Simulation summary

Formula & Symmetry & Case & Functional & Remark & Result & lab value \\
\hline
orthorhombic FeS2 & - & - & DFT-PBE & - & shear modulus (Hill average) 125.5 GPa; Young's modulus (Hill average) 293.4 GPa; Poisson's ratio (Hill average) 0.169; longitudinal speed of sound in a polycrystal 8.064 km/s; transverse speed of sound in a polycrystal 5.091 km/s & FeS2 (pyrite, Pa-3): shear modulus = 132.5 GPa (isotropic polycrystalline average), Young's modulus = 286.8 GPa (298 K, average value), Poisson's ratio = 0.16, longitudinal speed of sound = 7910 m/s, or 7.91 km/s, transverse speed of sound = 5.18 km/s \\
wurtzite BAs & - & (0001) biaxial strain, ε = +1.2% & DFT-PBEsol & - & static dielectric constant 9.9 & - \\
barium strontium titanium oxide (BaSrTi2O6) & Pmm2 & pressure: 9 GPa & DFT-HSE06 & - & theoretical smallest direct gap 3.506 eV & BaSrTi2O6 (alloy, Pm-3m): smallest direct gap = 3.96 eV (film, optical transmittance) \\
SnSi5 & P3m1 & +3.6% shear strain between [0001] and [11-20] & DFT-r2SCAN & - & mean distance to the nearest neighbour 2.383 Å; shortest distance from Sn to its first shell of neighbours 2.498 Å; longest distance from Sn to its first shell of neighbours 2.597 Å & - \\
ordered Cd0.25Mg0.75O & P-4m2 & - & LAK & - & formation energy -2.50 eV/atom & - \\
NiPt7Ge2Si6 & Pm & uniaxial strain ε = +0.8% along [100] & DFT (LDA) & - & density of states within about 0.4 eV of the Fermi level 0.266 states/eV per atom; energy relative to the unstrained cell 0.631 meV/atom; uniaxial stress, positive in tension 1.639 GPa & - \\
ruthenium niobium nitride (Ru2Nb3N5) & R-3m & pressure: 3 GPa & DFT-PBE & - & lattice constant a 3.197 Å; lattice constant c 34.98 Å; density 8.863 g/cm³; mean distance to the nearest neighbour 2.150 Å; shortest distance from N to its first shell of neighbours 2.074 Å; longest distance from N to its first shell of neighbours 2.241 Å & - \\
SrCaNF & R3m & - & SevenNet-0 (machine-learned potential) & - & volume 17.7 Å³/atom & - \\
copper lead tin telluride (Cu2PbSnTe4) & I-4 & - & PBE+D3 & without LO-TO splitting & highest zone-center phonon 190 cm-1 & - \\
γ-MgH2 & Pbcn & started as Pbcn & DFT (LDA) & doubtful: it includes the strain energy of another functional's geometry & energy relative to the rutile structure -2.49 meV/atom & - \\
ZrGe3O8 & P2/m & - & DFT-PBE & - & hole mass (harmonic mean over directions) 1.628 m_e & - \\
GeHfO4 & Cmmm & - & DFT-PBE & - & static dielectric constant 22.0 & - \\
MgMnTe2 & Pmn21 & - & DFT-PBE & not the ground state; doubtful & electron effective mass 3.53 m_e & - \\
ordered AlTe0.5Se0.5 & R3m & - & PBE+D3(BJ) & - & electron effective mass 0.36 m_e & - \\
B1 HfC & - & - & DFT-r2SCAN & - & density of states within about 0.2 eV of the Fermi level 0.118 states/eV per atom; shear modulus (Hill average) 197.6 GPa; Young's modulus (Hill average) 470.5 GPa; elastic constant C11 534.8 GPa; elastic constant C12 112.5 GPa; elastic constant C44 189.1 GPa & shear modulus = 179 GPa (ceramic, 298 K, self-bonded sintered compact), Young's modulus = 428 GPa (nanoindentation), C11 = 500 GPa (B1 NaCl, 298 K), C12 = 114 GPa (B1 NaCl, 298 K), C44 = 180 GPa (B1 NaCl, 298 K) \\
ordered K0.5Na0.5F & R-3m & shear strain of +4.5% between the [11-20] and [0001] directions & HSE06@PBE & - & theoretical band gap 8.34 eV & - \\
D03 Mn3Ge & - & - & DFT (LDA) & doubtful & density of states within about 0.2 eV of the Fermi level 1.025 states/eV per atom; mean Fermi velocity 1.756 10⁵ m/s; spin polarisation near the Fermi level 68.99 %; largest spin moment on one atom 2.265 μB & Mn3Ge (D0_19, P63/mmc): ordered moment = 2.4 μB (for Mn, 77 K, composition Mn3.4Ge) \\
iron gallium carbide (Fe3GaC) & Pm-3m & spin-paired calculation & DFT-r2SCAN & - & volume 10.2 Å³/atom & - \\
ordered Ge0.75Sn0.25 & P-6m2 & - & DFT-PBE & doubtful: it includes the strain energy of another functional's geometry & formation energy 0.33 eV/atom & - \\
Sr2OI2 & Cmmm & - & DFT-PBE & doubtful: it includes the strain energy of another functional's geometry & formation energy -2.01 eV/atom & - \\
Ga4P2AsSb & I-4 & (110) biaxial strain, ε = -0.8% & PET-MAD-S 1.6+D3(BJ) (machine-learned potential) & - & energy relative to the unstrained cell 1.198 meV/atom; mean in-plane stress, positive in tension -1.147 GPa & - \\
copper gallium oxide (CuGaO2) & P3m1 & - & r²SCAN+D4 & - & formation energy -1.19 eV/atom & - \\
ordered Sn0.25Si0.75O2 & C2/m & - & rigid-ion Morse (force field) & - & volume 9.2 Å³/atom & - \\
HgZn4Se4Te & Imm2 & -1.2% biaxial strain in the (001) plane & Stillinger-Weber (force field) & - & energy relative to the unstrained cell 2.319 meV/atom; mean in-plane stress, positive in tension -1.260 GPa & - \\